First-principles data

MnCd3 (space group P4/mmm) (+1.5% shear strain between [100] and [001]) was studied in DFT-PBE, where its average DOS within approximately ±0.4 eV of the Fermi level equals 0.519 states/eV per atom, its maximum site-projected spin moment equals 3.691 μ_B, its E(ε) − E(0) equals 0.473 meV atom⁻¹ and its τ equals 0.504 GPa.
Within MACE-MPA-0 (machine-learned potential), InB7N8 (space group Imm2) (remark: doubtful: it includes the strain energy of another functional's geometry) is found to have an enthalpy of formation of -0.53 eV/atom.
Within EAM (force field), NiAg (space group R-3m) is found to have a Hill shear modulus of 37.02 GPa, an isotropic Young's modulus in the Voigt–Reuss–Hill (VRH) scheme of 101.2 GPa, a single-crystal elastic constant C11 of 189.7 GPa, a single-crystal elastic constant C12 of 100.6 GPa, a single-crystal elastic constant C13 of 90.74 GPa and a single-crystal elastic constant C33 of 200.2 GPa.
Within DFT-PBE, MgCd2O3 (space group Imm2) is found to have an enthalpy of formation of -1.54 eV/atom.
A sheet of CdFePBr was studied in DFT-PBE (remark: not the ground state), where its workfunction equals 5.30 eV.
PdAuSn8 (space group C222) (+1.5% (100) biaxial strain) was studied in DFT-r2SCAN, where its calculated band-gap energy equals 0.00 eV.
Within DFT-PBE, GaNbS4 (space group R-3m) is found to have an average DOS within approximately ±0.2 eV of the Fermi level of 0.394 states/eV per atom.
AgScSTe (space group P1) (lattice parameters set to AgInSTe values) was studied in DFT-HSE06, where its calculated minimum direct band gap equals 2.095 eV.
Within PET-OMAD-S (machine-learned potential), SiO2 (space group I4/mmm) (uniaxial [100] strain of -2%) is found to have an E(ε) − E(0) of 0.064 meV atom⁻¹ and an applied uniaxial stress (σ > 0 for tension) of -0.133 GPa.
Within SevenNet-0 (machine-learned potential), TaNb2C3 (space group Cm) is found to have a lowest optical-branch frequency at the BZ center (negative for an imaginary mode) of 82.82 cm⁻¹.
Within SevenNet-0 (machine-learned potential), Re2SeMoO12 (space group P4mm) (remark: without LO-TO splitting) is found to have an ω_max(Γ) of 1022 cm⁻¹.
Within DFT-PBEsol, Y2Ni2BiSb (space group R3m) (remark: doubtful: the gap is so narrow that the bands may be inverted) is found to have a harmonic mean of the directional hole effective masses of 0.230 mₑ.
Pt3Cd3Sn2 (space group Pm) (uniaxial [001] strain of +1%) was studied in DFT-PBEsol, where its average DOS within approximately ±0.2 eV of the Fermi level equals 0.333 states/eV per atom, its E(ε) − E(0) equals 0.024 meV atom⁻¹ and its applied uniaxial stress (σ > 0 for tension) equals 0.165 GPa.
Within DFT-PBEsol, a sheet of YF is found to have an average DOS within approximately ±0.2 eV of the Fermi level of 1.724 states/eV per atom.
B1-MoN (space group Fm-3m) was studied in WC (remark: doubtful: it includes the strain energy of another functional's geometry), where its energy difference ΔE with respect to the P63mc phase equals 398.0 meV atom⁻¹.
anatase-type SnO2 (space group I4_1/amd) (uniaxial [001] strain of +2%) was studied in PET-OMat-S (machine-learned potential), where its E(ε) − E(0) equals 2.026 meV atom⁻¹ and its applied uniaxial stress (σ > 0 for tension) equals 2.291 GPa.
Within DFT (LDA), Cu2YGaS4 (space group I-4) is found to have a calculated minimum direct band gap of 1.278 eV.
Within DFT-PBE, K6ZnS4 (space group P6_3mc) (uniaxial [11-20] strain of -0.75%) (remark: doubtful) is found to have a harmonic mean of the directional hole effective masses of 1.401 mₑ.
Within PBE+D3, cubic CdSe (space group F-43m) is found to have a B_0 of 51 GPa. Measurements on CdSe (P63mc) find a bulk modulus of 55 GPa.
Within r2SCAN+rVV10, H2CoO2 (space group P-3m1) is found to have a cell volume per atom of 7.6 Å³/atom.
Sn3GeO8 (space group Cmmm) was studied in HSE06@PBE, where its calculated minimum direct band gap equals 2.301 eV.
Within DFT-PBE, ZrNiSi2 (space group Pmn2_1) (+1.5% (100) biaxial strain) is found to have an average DOS within approximately ±0.2 eV of the Fermi level of 0.294 states/eV per atom, an E(ε) − E(0) of 4.379 meV atom⁻¹ and an average in-plane stress (tensile positive) of 3.081 GPa.
Within DFT (LDA), Ge-I (under 1.5 GPa) is found to have a cell volume per atom of 21.9 Å³/atom. Experimentally, Ge (Fd-3m) at ambient pressure has a volume of 22.63 Å³/atom (298 K, diffraction).
Within DFT (LDA), HfZrTi2O8 (space group Pmmm) (remark: doubtful: it includes the strain energy of another functional's geometry) is found to have an enthalpy of formation of -3.57 eV/atom.